MnTiO3 (manganese(II) titanate) (Imma, no. 74) by CHGNet 0.3.0 (machine-learned potential) (remark: not the ground state; without LO-TO splitting) -> highest-frequency Γ mode without LO–TO splitting 751 cm-1; vs expt.: MnTiO3 (ilmenite, R-3): highest zone-centre phonon = 684 cm⁻¹ (ceramic, 300 K, Raman spectroscopy)
Cu3Au-type Ni3Mn, biaxial ε_∥ = -0.5%, (111) plane by PBEsol -> net magnetization 1.1 μB/atom; vs expt.: unstrained Ni3Mn (Cu3Au type (L1_2), Pm-3m): saturation moment per atom = 1.02 μB